We ran hybrid DFT (HSE06) on In5CuTe8 (P-4, tetragonal) and found that its theoretical energy gap is 1.06 eV. As measured, In5CuTe8 (alloy, I-42m) has a band gap of 0.94 eV (UV-vis absorption).
We ran Slack's formula on r2SCAN's elastic constants on lithium zinc orthogermanate (Pc, monoclinic) and found that its κL (Slack, 300 K) is 4.19 W m-1 K-1.
When half-Heusler SnAuMg (F-43m, cubic) is calculated with DFT (r2SCAN), the mean atomic volume is 22.2 A^3/atom. In experiments on it, the volume is 21.95 Å³/atom (diffraction).
When Ir2Gd7Se2(010) (Imm2, orthorhombic) is calculated with DFT (r2SCAN), the surface energy is 0.80 J/m^2.
When LiGaGe-type LiBeSb (P63mc) (temperature: 300, grain: 20, mass of: Be, mass: 65.4) is calculated with Boltzmann equation in r2SCAN+rVV10, with Be's mass set to 65.4, the κl,avg (T = 300 K, grain size 20 nm, BTE/r2SCAN, mass of one species altered) is 2.88 W m-1 K-1.
When Si2Se (Cmcm, orthorhombic) is calculated with r2SCAN+D4, the shear modulus is 26 GPa and the Young modulus is 63 GPa.
When Hf2NbSi2 (P4/mbm) is calculated with r2SCAN, with independent particles, the k_film(248 nm) is 2.25 and the film refractive index at 248 nm is 2.43.
When 1T-titanium(IV) selenide (P-3m1, trigonal) is calculated with PBEsol with the coupling to phonons, the electronic specific heat coefficient γ is 3.48 mJ/(mol K²).
When AlIn7Sb8 (F-43m, cubic) is calculated with r2SCAN+rVV10, the compression modulus is 47 GPa.
We ran DFT (r2SCAN) on the (411) surface of Zr5Al3 (I4/mcm) and found that its work function Φ is 3.83 eV. When Zr5Al3 (phase not stated) is measured, the work function is 3 eV (1550 K, approximate).
When Dy2MgTiO6 (P21/c) is calculated with DFT (PBEsol) (remark: 4f moments left out), the magnetization M is 0.00 μB per atom.
When lead manganese tungstate (Fm-3m, cubic) is calculated with r2SCAN+U, the mass density is 9.36 g/cc and the decomposition energy (negative if stable) is 44 meV/atom.
When RhBiTe (P213, cubic) (temperature: 600, bands: hse06, doping: 20) is calculated with Boltzmann transport at a constant relaxation time (r2SCAN's bands fitted to HSE06's, with spin-orbit coupling), the constant-relaxation-time thermoelectric power for 10²⁰ electrons/cm³ at 600 K is -259 uV/K, the conductivity effective mass at an electron concentration of 10²⁰ cm⁻³ and 600 K is 0.92 mₑ, the complexity factor Nv*K* at an electron doping level of 10²⁰ cm⁻³ and T = 600 K is 2.9, the power factor S²σ at optimal electron doping at 600 K for a relaxation time of 10 fs is 47.5 μW/(cm K²), the best-axis power factor S²σ at optimal electron doping at 600 K for a relaxation time of 10 fs is 47.5 μW/(cm K²) and the thermoelectric power factor (PF) anisotropy ratio, best/worst axis, with electron doping optimized for the best axis (T = 600 K) is 1.0.
We ran DFT (r2SCAN) on Ti8C4N (R-3m, rhombohedral) and found that its λ × mean-squared phonon energy from r2SCAN (SOC correction included, if any) is 622 meV² and its r2SCAN logarithmically averaged phonon energy ħω_log, with the spin-orbit coupling correction if any is 39.7 meV.
When FeCo4Al3 (P4/mmm) is calculated with DFT (r2SCAN), the shear modulus is 128 GPa and the Young modulus is 315 GPa.
We ran r2SCANh on TlPbCuAs2S5 (P-1) and found that its theoretical energy gap is 2.08 eV.
We ran Boltzmann equation in r2SCAN+rVV10, with In's mass set to 69.7 on AlInSb2 (P-4m2, tetragonal) (temperature: 300, mass of: In, mass: 69.7) and found that its coherence fraction κC/(κP + κC) at room temperature from r2SCAN BTE calculations with one element's mass modified is 0.19 %, its four-phonon contribution to the total scattering rate of heat-carrying phonons at room temperature with one element's mass modified (BTE, r2SCAN) is 25.7 %, its phonon mean free path at 50% cumulative lattice thermal conductivity at room temperature (BTE, r2SCAN, one element's mass changed) is 471.7 nm, its lattice thermal conductivity along the a axis at room temperature from the Boltzmann transport equation in r2SCAN with the atomic mass of one element changed is 25.42 W m-1 K-1, its κL along b at room temperature (r2SCAN, phonon BTE, modified mass for one element) is 25.42 W m-1 K-1 and its lattice thermal conductivity along the c axis at room temperature (BTE, r2SCAN, one element's mass modified) is 21.23 W m-1 K-1.
When Ca2PBr (R-3m, rhombohedral) is calculated with r2SCAN+rVV10, the r2SCAN-BTE κl ∥ a at room temperature is 3.18 W m-1 K-1, the κ_lat,b (300 K, BTE, r2SCAN) is 3.18 W m-1 K-1, the c-axis lattice thermal conductivity at room temperature from the Boltzmann transport equation with r2SCAN is 1.96 W m-1 K-1, the thermal-conductivity-weighted median phonon mean free path at room temperature from r2SCAN BTE calculations is 7.8 nm, the isotropic average of the lattice thermal conductivity tensor at room temperature without isotopic disorder (phonon Boltzmann equation, r2SCAN meta-GGA) is 2.80 W m-1 K-1 and the four-phonon scattering fraction for heat-carrying modes at room temperature from the Boltzmann transport equation with r2SCAN is 16.3 %.
We ran r2SCAN+U on Al3FeSr2O8 (P21, monoclinic) and found that its min ω_opt(Γ) is 69 cm^-1.
We ran DFT (r2SCAN) on W2GeAs3 (P-4m2, tetragonal) and found that its spin polarization of the current (negative for minority spin) is -8 %, its min. plasma freq. over all directions is 2.56 eV, its largest principal plasma frequency is 4.52 eV, its electron mean free path–resistivity product λρ_0 is 15.2 10⁻¹⁶ Ω m², its resistivity times electron mean free path along the axis where the product is smallest is 12.2 10⁻¹⁶ Ω m² and its resistivity times electron mean free path along the axis where the product is largest is 30.0 10⁻¹⁶ Ω m².
When B2 PtSc(221) (Pm-3m, cubic) is calculated with DFT (r2SCAN), the work function Φ is 3.38 eV.
We ran DFT (r2SCAN) on GaCu2La2 (Immm, orthorhombic) (remark: the magnetic order is undecided) and found that its magnetization M is 0.00 μB per atom.
We ran r2SCAN+rVV10 on Bi3SbS6 (P21/m, monoclinic) and found that its enthalpy of formation is -0.42 eV/atom.
We ran r2SCAN+rVV10 on RhCaAs2 (Cmcm, orthorhombic) and found that its spin polarization of the current (negative for minority spin) is 0.00 %, its Fermi velocity (RMS average) is 6.07 10⁵ m/s, its min. plasma freq. over all directions is 1.98 eV, its electron mean free path–resistivity product λρ_0 is 20.2 10⁻¹⁶ Ω m², its resistivity times electron mean free path along the axis where the product is smallest is 13.3 10⁻¹⁶ Ω m² and its resistivity times electron mean free path along the axis where the product is largest is 76.8 10⁻¹⁶ Ω m².